DFT results

| Formula | Symmetry | experiment | Functional | Remark | Energy of formation [eV per atom] |
|---|---|---|---|---|---|
| MgHfPd2 | Fm-3m | - | DFT-r2SCAN | - | -0.71 |
| AuPd4 | Immm | - | RPA@r²SCAN | - | -0.03 |
| Na2O8IBr | I-4m2 | - | MACE-MPA-0+D3(BJ) (machine-learned potential) | doubtful: it relaxed to a cell whose proportions differ from the given one's by over 8% | -0.69 |
| Ba2PbMoO6 | C2/m | - | DFT (LDA) | doubtful: it includes the strain energy of another functional's geometry | -2.54 |
| YSc6InN8 | C2/m | - | DFT (LDA) | doubtful: it includes the strain energy of another functional's geometry | -1.95 |
| Cs2ThI6 | Fm-3m | - | DFT-r2SCAN | - | -1.82 |
| CoZn | P4/mmm | - | RPA@PBEsol | doubtful: it includes the strain energy of another functional's geometry | 0.03 |
| WZnAl2 | I4/mmm | - | SCAN | doubtful: it includes the strain energy of another functional's geometry | -0.16 |
| Sn2GePb5 | Imm2 | - | rMS-RPBEl | doubtful: it includes the strain energy of another functional's geometry | 0.19 |
| InScCl6 | C2 | - | DFT (LDA) | - | -1.83 |
| Sr2Zr3O8 | C2/m | - | DFT-r2SCAN | - | -3.57 |
| ZrHg2Sb | I-4m2 | - | DFT-HSE06 | - | -0.18 |
| Sc5AgSeS7 | R3m | - | PET-OMat-S (machine-learned potential) | - | -1.67 |
| TaVN | P4/nmm | - | RPA@r²SCAN | - | -0.92 |
| AuBSe2 | I-42d | - | DFT-r2SCAN | - | 0.04 |
| Hf4NbWSe6Te6 | P1 | - | DFT-HSE06 | doubtful: it includes the strain energy of another functional's geometry | -0.92 |
| K3Tl2AuO2Te | P-4m2 | - | r²SCAN+D3(BJ)-ATM | - | -0.90 |
| CuSiSbS | R3m | - | MACE-MPA-0+D3(BJ) (machine-learned potential) | - | -0.17 |
| CdZrSi2O7 | C2 | - | LAK | - | -3.02 |
| HfZrMo2N4 | R3m | - | PET-OMat-S (machine-learned potential) | - | -0.98 |
| tetragonal SrZrO3 | I4/mcm | SrZrO3 (orthorhombic perovskite, Pnma): formation enthalpy -1768 kJ/mol (powder, 298.15 K, emf third-law analysis combined with binary oxide data) | DFT-HSE06 | - | -3.46 |
| Ca2BiNbO6 | C2/m | - | SevenNet-0 (machine-learned potential) | - | -2.46 |
| Pb3SnSe2Te2 | R3m | - | PET-MAD-S 1.6 (machine-learned potential) | - | -0.53 |
| B4NP2Sb | P3m1 | - | DFT-r2SCAN | - | 0.13 |
| Au3AlSbAs | P21/m | - | DFT-HSE06 | doubtful: it includes the strain energy of another functional's geometry | -0.04 |
| PdPt4Ni3 | I4/mmm | - | DFT-PBEsol | - | -0.07 |
| PbSiC2 | R3m | - | RPA@r²SCAN | - | 0.94 |
| Ni5PdSi3 | Amm2 | - | BLYP | doubtful: it includes the strain energy of another functional's geometry | -0.29 |
| RuTaO4 | P2/c | - | SevenNet-l3i5 (machine-learned potential) | - | -1.92 |
| In4GaP4As | R3m | - | PET-MAD-S 1.6 (machine-learned potential) | - | -0.37 |
| Ag4IrPtNi2Al8 | Fmm2 | - | DFT-PBEsol | - | -0.43 |
| Lu4Pd5In | P4/mmm | - | DFT-PBEsol | - | -0.83 |